compound & symmetry & system & functional & remark & result & observed \\
\hline
cubic Cr (elemental chromium) & Im-3m, no. 229 & -1% (001) biaxial strain & TPSS & - & volume 11.0 Å³/atom & unstrained Cr (Im-3m): volume = 11.99 Å³/atom (diffraction) \\
monoclinic Hf3 Se4 Te2 & C2/m, no. 12 & - & OFR2 & doubtful: the gap is so narrow that the bands may be crossed or inverted & computed band gap 0.10 eV & - \\
tetragonal Al3 Co4 Ti1 & P4/mmm, no. 123 & +2.4% (110) biaxial strain & r²SCAN & - & volume 12.0 Å³/atom & - \\
hexagonal Al1 Hf1 Ni1 Pd1 & P6_3mc, no. 186 & - & r²SCAN & - & energy of formation -0.74 eV/atom & - \\
monoclinic O10 P2 Pb2 U1 & C2/m, no. 12 & - & HLE16 & - & computed smallest direct gap 1.519 eV & - \\
orthorhombic Al1 Cu4 In1 Sc6 & Cmmm, no. 65 & - & GGA-PBEsol & doubtful: it relaxed to a cell whose proportions differ from the given one's by over 8% & volume 17.8 Å³/atom & - \\
monoclinic Al1 Mo1 & C2/m, no. 12 & - & r²SCAN & - & density 6.712 g/cm³; mean distance to the nearest neighbour 2.658 Å; lattice constant a 8.896 Å; lattice constant b 4.516 Å; lattice constant c 5.430 Å; β of the conventional cell 123.2 ° & - \\
C4H6N2Te2Ge & Pmmn & at 3 GPa & CAM-B3LYP+SOC & - & computed band gap 5.57 eV & - \\
trigonal S4 Se6 Si1 Sn4 & P3m1, no. 156 & - & PET-OMat-S+D3(BJ) (machine-learned potential) & without LO-TO splitting & top optical phonon 435 cm-1 & - \\
rhombohedral Ba4 Bi1 O6 & R-3c, no. 167 & +2.4% (10-10) biaxial strain & r²SCAN & - & volume 19.6 Å³/atom & - \\
P2Te3 & C2/m & - & DFT-LDA & - & volume 25.2 Å³/atom & - \\
orthorhombic B1 Mg2 Pt4 & Cmmm, no. 65 & at 9 GPa & vdW-DF3-opt1 & - & density of states within about 0.2 eV of the Fermi level 0.288 states/eV per atom & - \\
orthorhombic Mg1 Se4 Sn2 Sr1 & Imma, no. 74 & Imma-ordered, unlike-pair fraction 46% & GGA-PBEsol & - & volume 26.2 Å³/atom & - \\
VPtS2Se2 & Pm & - & OFR2 & - & largest spin moment on one atom 1.161 μB & - \\
Sr2NaAuO4 & P4/mmm & - & GGA-PBEsol & doubtful: two programs disagree under PBEsol & hole mass (harmonic mean over directions) 1.268 m_e & - \\
trigonal Mo1 Pt1 Sn1 Te6 & P3m1, no. 156 & - & MACE-MPA-0 (machine-learned potential) & doubtful: it includes the strain energy of another functional's geometry & energy of formation -0.14 eV/atom & - \\